First-principles data

r2SCAN gives NbPdSi [Pnma] a lattice parameter a of 6.462 angstrom, a lattice parameter b of 3.753 angstrom, a cell parameter along the c axis of 7.452 angstrom, a D_calc of 8.358 g/cm3, a ⟨dNN⟩ of 2.509 angstrom and a smallest interatomic separation of 2.418 angstrom. Measurements on it find a = 6.43, b = 3.767, c = 7.444 Å (Guinier powder X-ray diffraction, on the paper's own axes). r2SCAN predicts that N_O (site 3 of 3) in monoclinic beryllium vanadium oxide (BeV2O6) [C2] (doped with 4.17% nitrogen) has a lattice parameter a of 9.195 angstrom, a lattice parameter b of 3.676 angstrom, a cell parameter along the c axis of 6.291 angstrom, an average distance from the dopant site to its 3 nearest neighbors of 1.968 angstrom and an atomic volume change ΔΩ/Ω0 of 0.767 %.